Q: What does SCAN give for ZrCoGe₂ [P4/nmm]?
A: The volume per atom is 15.8 Å³/atom.

Q: What does r²SCAN+SOC give for W₄Mo₃ [R-3m] (+2.4% biaxial strain in the (0001) plane)?
A: The volume per atom is 16.3 Å³/atom.

Q: What does rSCAN give for Ta₇Ni [I4/mmm]?
A: The computed bandgap is 0.00 eV.

Task: estimate the LDA result for Pb₂ZnO₃ [P-3m1].
Answer: lowest zone-center optical phonon frequency (negative if imaginary) 19.89 cm-1

Task: estimate the PBEsol result for ordered InP₀.₅As₀.₅ [P-3m1] (P-3m1 order with 12% unlike pairs).
Answer: DOS within ~0.4 eV of E_F 0.398 states/eV per atom

Task: estimate the WC result for CaAu4Pt2 [I4/mmm].
Answer: DOS within ~0.2 eV of E_F 0.410 states/eV per atom

Task: estimate the PBEsol+DMFT result for NbAl6 [C2/m].
Answer: largest screened d-shell local moment in the paramagnetic phase 0.102 μ_B, instantaneous d-shell moment (maximum over sites) 1.736 μ_B and QP mass enhancement 1.038

Q: What does PET-OMat-S (machine-learned potential) give for YAlO3 [Pnma] (+2% biaxial strain in the (100) plane)?
A: The volume per atom is 10.7 Å³/atom.
Experiment gives unstrained YAlO3 (P63/mmc) a volume of 12.34 Å³/atom (diffraction).